{"formula": "Pt6TeSe10S", "case": "two-dimensional crystal", "xc": "GFN1-xTB (tight binding)", "calculated energy gap [eV]": 0.97}
{"formula": "face-centered cubic Au(001) surface", "case": "22.4 Å thick", "xc": "LDA (VWN)", "calculated energy gap [eV]": 0.00, "measured": "bulk Au (Fm-3m): band gap 0 eV (a metal, no gap)"}